First-principles data

[HSE] Ca2CuGa in Fm-3m: formation energy from the elements = -0.21 eV per atom
[HSE] ordered Sc0.5Ga0.25Al0.25N in P4/mmm, P = 4.5 GPa: theoretical minimum vertical band gap = 1.909 eV
[RS-DDH] Ba2SnF8 in C2/m: theoretical VBM–CBM gap = 9.51 eV
[GGA-PBEsol] palmierite-type Ba3Nb2O8, -0.8% equibiaxial strain in (0001): V/N = 16.8 Å³/atom; vs experimental value: unstrained Ba3Nb2O8 (R-3m): volume 17.29 Å³/atom (diffraction)
[N12] Rb3TaSeTe3 in R3m: mh* (harmonic average over directions) = 0.891 mₑ
[GGA-PBEsol] Ga2AlP3 in P3m1: V/N = 20.2 Å³/atom
[PET-OMAD-S+D3(BJ) (machine-learned potential)] ordered Ga0.2Al0.8Sb in I-4m2: Voigt–Reuss–Hill shear modulus = 29.34 GPa, E_VRH = 74.90 GPa, elastic stiffness constant C11 = 100.9 GPa, elastic stiffness constant C12 = 23.76 GPa, elastic stiffness constant C13 = 42.95 GPa, elastic stiffness constant C33 = 81.40 GPa
[r²SCAN] GaB4P4Sb in Imm2: formation energy from the elements = -0.15 eV per atom
[rev-vdW-DF2] Ba2SnPbO6 in Fm-3m: V/N = 15.2 Å³/atom
[LDA] WRh3 in Pm-3m: elastic stiffness constant C44 = 215.8 GPa, isotropic Poisson ratio (VRH) = 0.271, longitudinal wave velocity of the polycrystalline aggregate = 6.240 km s⁻¹, polycrystalline transverse sound velocity = 3.496 km s⁻¹, θD^el = 484.2 K
[r²SCAN] NbCoNiAl in F-43m, P = 6 GPa: density of states within about 0.2 eV of the Fermi energy = 0.678 states/eV per atom, mean Fermi velocity ⟨vF⟩ = 2.943 10⁵ m/s, spin polarization around the Fermi energy = -54.11 %, largest atomic spin magnetic moment = 1.381 μ_B
[PET-OMAD-S (machine-learned potential)] WC-type ZrSe: V/N = 19.4 Å³/atom
[HISS+SOC] Ru2GeSb in Pmc21: density of states within about 0.2 eV of the Fermi energy = 0.162 states/eV per atom
[SevenNet-l3i5 (machine-learned potential)] HgZn3SeTe3 in R3m: formation energy from the elements = -0.42 eV per atom
[MVS] K2HfCl2I4 in C2/m (remark: doubtful): electron effective mass m* = 1.27 mₑ
[r²SCAN] MgLaPt2P2 in P-3m1: elastic stiffness constant C33 = 127.6 GPa, elastic stiffness constant C44 = 18.63 GPa, isotropic Poisson ratio (VRH) = 0.372, longitudinal wave velocity of the polycrystalline aggregate = 4.168 km s⁻¹, polycrystalline transverse sound velocity = 1.883 km s⁻¹, θD^el = 237.6 K
[GGA-PBEsol] FePtNi10 in C2/m, -2.4% axial strain along [010] at fixed cross-section: density of states within about 0.4 eV of the Fermi energy = 1.253 states/eV per atom, spin polarization around the Fermi energy = -55.26 %, largest atomic spin magnetic moment = 2.891 μ_B, E_strained − E_unstrained = 6.322 meV per atom, uniaxial stress (tension positive) = -7.936 GPa
[HSE] ZrSi2C3 in Imm2, uniaxial [010] strain of +1.5%: V/N = 12.1 Å³/atom
[GGA-PBEsol] MgHg6Te7 in R3m, uniaxial [0001] strain of +0.8%: V/N = 34.5 Å³/atom
[OFR2] Hf2ZrSSe5 in P3m1: mh* (harmonic average over directions) = 0.284 mₑ
[MN15-L] Hf2CrN in Immm: density of states within about 0.2 eV of the Fermi energy = 0.631 states/eV per atom, mean Fermi velocity ⟨vF⟩ = 3.082 10⁵ m/s, spin polarization around the Fermi energy = 26.02 %, largest atomic spin magnetic moment = 2.822 μ_B
[HSE06+D3] YFI2 in P63/mmc, +3% equibiaxial strain in (11-20): theoretical minimum vertical band gap = 3.587 eV, E_strained − E_unstrained = 5.188 meV per atom, mean in-plane normal stress in the tension-positive convention = 0.956 GPa
[r²SCAN] YAlF6 in Fm-3m, -1.5% equibiaxial strain in (001): V/N = 15.3 Å³/atom
[MACE-MPA-0 (machine-learned potential)] BaSr2SnO in P4/mmm: V/N = 29.6 Å³/atom
[r²SCAN] TiNbCu2 in P4/mmm (remark: doubtful): resistivity ρ at 300 K = 24.1 μΩ-cm
[PET-MAD-S 1.6 (machine-learned potential)] VSiC2 in R3m: lowest ω_opt(Γ) (< 0 if imaginary) = 206.3 cm⁻¹
[GGA-PBEsol] Al3P2As in Imm2: longitudinal wave velocity of the polycrystalline aggregate = 7.026 km s⁻¹, polycrystalline transverse sound velocity = 3.916 km s⁻¹, θD^el = 468.3 K
[r²SCAN] CaIn2O4 in Fd-3m (remark: without LO-TO splitting): highest optical phonon frequency at Γ = 598 cm⁻¹
[GGA-PBEsol] AlTlP2 in I-42d: V/N = 23.4 Å³/atom
[SCAN] Pd3Ga in Pm-3m: density of states within about 0.2 eV of the Fermi energy = 0.858 states/eV per atom, mean Fermi velocity ⟨vF⟩ = 3.405 10⁵ m/s
[GGA-PBEsol] Zn6TiO8 in Fm-3m: lowest ω_opt(Γ) (< 0 if imaginary) = 60.34 cm⁻¹, average electronic part of the relative permittivity = 5.314, directionally averaged long-wavelength refractive index = 2.305, birefringence (ne − no) = 0.000
[LDA] SrAu2CuGe in Imm2: theoretical VBM–CBM gap = 0.00 eV